[r2SCAN+rVV10] CsIn4I5 (cesium indium iodide) (No. 166): magnetization M = 0.00 μ_B/atom
[r2SCAN] Rb2O (rubidium(I) oxide) (No. 189): D_calc = 4.41 g/cm3, energy relative to the most stable decomposition products = 39 meV/atom, cohesive energy (E_coh) = 2.47 eV per atom; vs lab value: Rb2O (Fm-3m): cohesive energy = 743 kJ/mol (atomization energy of the solid, per formula unit); Rb2O (cubic, Fm-3m): density = 4 g/cm³ (298 K)
[HSE06] KAu3Po2 (P-3m1): calculated Eg^dir = 1.67 eV
[r2SCAN+U] Fe2 O8 Si1 Sr3 (No. 26): largest atom-resolved magnetic moment = 3.77 μB, net magnetization = 0.00 T, energy of the lowest non-ferromagnetic order relative to the ferromagnetic state = -308 meV per magnetic atom
[PBE] BaIn2O4 (barium indium oxide) (No. 227): D_calc = 6.16 g/cm3, energy relative to the most stable decomposition products = 27 meV/atom, cohesive energy (E_coh) = 4.56 eV per atom
[DD-r2SCANH with spin-orbit coupling] orthorhombic SrPbO3 (Pnma): difference between the lowest direct and fundamental band gaps (E_dir − Eg) in DD-r2SCANH = 0.00 eV
[r2SCAN] CuNiO2 (copper nickel oxide) (No. 63): V/N = 9.6 Å3/atom
[HSE06] orthorhombic strontium dihydride: calculated band-gap energy = 4.15 eV
[r2SCAN] PdCr2Se4 (palladium chromium selenide) (No. 227): V/N = 20.7 Å3/atom
[r2SCAN+U] MnFeF6 (P2/c): D_calc = 3.71 g/cm3
[PBE] Ta3AlC2 MAX phase: formation energy per atom = -0.58 eV per atom
[rev-vdW-DF2] Cl2 H1 La1 (No. 194): E_exf = 11.9 meV/Å^2
[r2SCAN] intermetallic MnPdHg8 (No. 139): formation energy per atom = -0.06 eV per atom
[PBE] intermetallic LiDy3Rh3 (No. 148): D_calc = 9.70 g/cm3, energy relative to the most stable decomposition products = 56 meV/atom, N(EF) = 0.49 per eV per atom
[r2SCAN+rVV10] CdCN2 (R3m): V/N = 13.0 Å3/atom; vs lab value: CdCN2 (R-3m): volume = 13.10 Å³/atom (diffraction)
[PBE] intermetallic Ca4Gd2Mg3 (No. 139): formation energy per atom = -0.06 eV per atom
[r2SCAN] NaY(CO3)2 (P63/m): formation energy per atom = -2.26 eV per atom
[r2SCAN] intermetallic Ho3Mg3PtIn2 (No. 189), element: H (remark: 4f levels left out): mean binding energy of hydrogen atoms occupying interstitial voids = 0.38 eV per atom, volumetric strain ΔV/V0 due to filling with H = 0.2 %, hydrogen atoms accommodated per host formula unit = 1, energy above competing phases after full H insertion = 56 meV/atom, absolute value of the volume change per inserted hydrogen atom = 0.3 Å³
[r2SCAN] Cr3 I4 Li3 Te4 (No. 160): calculated band-gap energy = 0.42 eV
[r2SCAN+rVV10] CsTlIn2Te4 (cesium thallium indium telluride) (No. 97): D_calc = 6.23 g/cm3, energy relative to the most stable decomposition products = 12 meV/atom, cohesive energy (E_coh) = 2.97 eV per atom
[r2SCAN] B2 HfRh: V/N = 17.2 Å3/atom; vs lab value: volume = 16.80 Å³/atom (diffraction)
[PBE] Gd2InGe2 (gadolinium indium germanide) (No. 127): magnetization M = 0.00 μ_B/atom
[r2SCAN] Ti2PbC (P63/mmc): magnetization M = 0.00 μ_B/atom
[HSE06 with spin-orbit coupling] Br2 Hf1 I1 (No. 38): Rashba parameter at the conduction band minimum (HSE06) = 0.12 eV Å, single-axis share of the spin texture at the conduction band minimum in HSE06 = 59 %, overall single-axis fraction of the CBM spin texture (HSE06) = 59 %, HSE06 VBM valley splitting = 0.000 meV, HSE06 lowest direct band gap minus fundamental band gap, both including spin–orbit coupling = 0.07 eV
[r2SCAN] CeVB3 (P21/m): formation energy per atom = -0.66 eV per atom
[r2SCAN+rVV10] intermetallic CsCaBi (No. 129): formation energy per atom = -0.93 eV per atom
[r2SCAN+U+rVV10] VMoO3 (vanadium molybdenum oxide) (No. 161): formation energy per atom = -2.22 eV per atom
[r2SCAN] Ni5SnSi4 (nickel tin silicide) (No. 36): magnetization M = 0.00 μ_B/atom
[r2SCAN] Ge5 O12 Sn3 (No. 146): formation energy per atom = -1.64 eV per atom
[r2SCAN+rVV10] Cr1 F1 O1 (No. 92): formation energy per atom = -2.66 eV per atom
[LDA] RbBiS2 (rubidium bismuth sulfide) (No. 166): V/N = 27.0 Å3/atom
[PBE] SiO2 (I222): calculated band-gap energy = 5.03 eV; vs lab value: SiO2 (amorphous, fused silica): band gap = 9.0 eV (298 K)